monoclinic WO2 in P2_1/c, no. 14 was studied in rev-vdW-DF2, where its m_spin(W) equals 0.00 Bohr magnetons.
In the lab, ZrLa2S5 (Pnma) shows a volume of 21.71 Å³/atom (100 K, diffraction). Within PBE, ZrLa2S5 in Pnma, no. 62 is found to have a volume per atom of 22.2 Å³ per atom.
lanthanum orthoferrite (FeLaO3) (on the r2SCAN+U structure) was studied in PBE0, where its calculated electronic band gap equals 4.41 eV.
Within RPBE, Ta2Mn3O8 in I4_1/a, no. 88 (remark: in its own antiferromagnetic order) is found to have a magnetization M of 0.00 μ_B/atom.
Within HSE06+D3, HgBaSe2 in Pmc2_1, no. 26 is found to have a ΔE_f of -1.38 eV/atom.
CaI2 in P-3m1, no. 164 (on the r2SCAN+rVV10 structure) was studied in r2SCAN0, where its calculated smallest direct band-gap energy E_g,dir equals 6.29 eV.
Ga4Mn in Im-3m, no. 229 was studied in r2SCAN, where its volume per atom equals 17.3 Å³ per atom.
In experiments on CsIO3 (R3m), the band gap is 4.2 eV (powder). Within r2SCANh, CsIO3 in R3m, no. 160 is found to have a calculated smallest direct band-gap energy E_g,dir of 4.28 eV.
Experiment gives SnS2 (P-3m1) a = 3.639, c = 5.868 Å (berndtite C6). Within PBEsol, 2H-SnS2 in P-3m1 is found to have a unit-cell edge length c of 6.072 Å.
Measurements on Pt (Fm-3m) find a C44 of 76.5 GPa (single crystal, 300 K). face-centered cubic Pt was studied in PBE, where its c33 equals 306 GPa, its c44 equals 57.9 GPa and its c66 equals 57.9 GPa.
Experimentally, Nd2Zr2O7 (Fd-3m) has a volume of 13.86 Å³/atom (diffraction). Within r2SCAN, Nd2Zr2O7 in Fd-3m is found to have a volume per atom of 14.0 Å³ per atom.
In experiments on BaBr2 (Pnma), a = 8.276, b = 4.956, c = 9.919 Å (diffraction, on the paper's own axes). Within rev-vdW-DF2, orthorhombic BaBr2 is found to have a cell length a of 8.230 Å, a b-axis length of 4.931 Å and a unit-cell edge length c of 9.925 Å.
Au2Hf in I4/mmm, no. 139 was studied in OFR2, where its magnetization M equals 0.00 μ_B/atom.
Within rev-vdW-DF2, Fe2SrAs2 in I4/mmm, no. 139 (remark: in its own antiferromagnetic order) is found to have a magnetization M of 0.00 μ_B/atom.
When Co2SiO4 (Pnma) is measured, the ordered moment is 3.3 μB (orthorhombic, for Co, 4.2 K). olivine Co2SiO4 was studied in MS2, where its m_spin(Co) equals 2.55 Bohr magnetons.
Bi2O2Se in I4/mmm, no. 139 (on the r2SCAN structure) was studied in CAM-B3LYP, where its calculated electronic band gap equals 3.51 eV.